Simulation summary

Q: What does GGA-PBEsol give for Na$_{3}$NO$_{4}$ [R3c]?
A: The volume is 11.3 Å3/atom.

Task: estimate the r²SCAN result for InAlF$_{6}$ [R-3].
Answer: volume 12.5 Å3/atom

Q: What does r2SCAN+rVV10 give for KBaSb [P6$_{3}$/mmc]?
A: The volume is 38.2 Å3/atom.

Q: What does HSE06+D3 give for Ba$_{2}$ScO$_{3}$I [P4/nmm]?
A: The volume is 20.3 Å3/atom.

Q: What does r2SCAN+rVV10 give for Pd$_{3}$TlH [Pm-3m]?
A: The volume is 13.5 Å3/atom.

Task: estimate the r²SCAN result for Cs$_{4}$Li$_{3}$F$_{7}$ [C2/c].
Answer: volume 19.8 Å3/atom

Task: estimate the r²SCAN result for CdIr2Se4 [Fd-3m].
Answer: volume 22.0 Å3/atom

Q: What does r²SCAN give for LaTmSiO5 [C2/c]?
A: The volume is 14.0 Å3/atom.

Task: estimate the GGA-PBE result for BaSrIr [F-43m].
Answer: volume 33.5 Å3/atom

In experiments on PdBe (Pm-3m), the volume is 11.13 Å³/atom (diffraction).
Task: estimate the r²SCAN result for B2 PdBe.
Answer: volume 11.1 Å3/atom

Task: estimate the r²SCAN result for IrPtSi [Pnma].
Answer: volume 14.9 Å3/atom

As measured, CaAgSb (Pnma) has a volume of 24.75 Å³/atom (diffraction).
Task: estimate the r2SCAN+rVV10 result for CaAgSb [P4/nmm].
Answer: volume 25.0 Å3/atom

Q: What does r²SCAN give for Ti$_{5}$AlSb$_{2}$ [I4/mcm]?
A: The volume is 17.8 Å3/atom.

Q: What does r²SCAN give for Sc$_{4}$Rh$_{7}$Ge$_{6}$ [Im-3m]?
A: The volume is 15.8 Å3/atom.

When NbSiAs (P4/nmm) is measured, the volume is 16.04 Å³/atom (diffraction).
Q: What does r²SCAN give for NbSiAs [P4/nmm]?
A: The volume is 16.2 Å3/atom.

Q: What does r2SCAN+U give for tetragonal potassium manganese oxide (KMnO3) [P4mm]?
A: The volume is 13.5 Å3/atom.

Q: What does r²SCAN give for V2O3(SeO4)2 [C2/c]?
A: The volume is 13.0 Å3/atom.

Q: What does r²SCAN give for PbLa$_{2}$F$_{2}$ [P-3m1]?
A: The volume is 25.0 Å3/atom.

Q: What does r²SCAN give for BaPtP [P213]?
A: The volume is 23.6 Å3/atom.

Measurements on Mg3As2 (Pn-3m) find a volume of 22.70 Å³/atom (diffraction).
Task: estimate the r²SCAN result for Mg$_{3}$As$_{2}$ [P-4m2].
Answer: volume 23.9 Å3/atom

Experimentally, WC (P-6m2) has a volume of 10.38 Å³/atom (diffraction).
Q: What does r²SCAN give for WC [Fm-3m]?
A: The volume is 10.4 Å3/atom.

Q: What does r²SCAN give for Rb$_{3}$GdO$_{3}$ [C2/m]?
A: The volume is 24.2 Å3/atom.

Q: What does r²SCAN give for LuGe2 [Cmcm]?
A: The volume is 20.0 Å3/atom.

Task: estimate the HSE06+D3 result for AgCuAl$_{2}$Te$_{4}$ [P-4m2].
Answer: volume 27.7 Å3/atom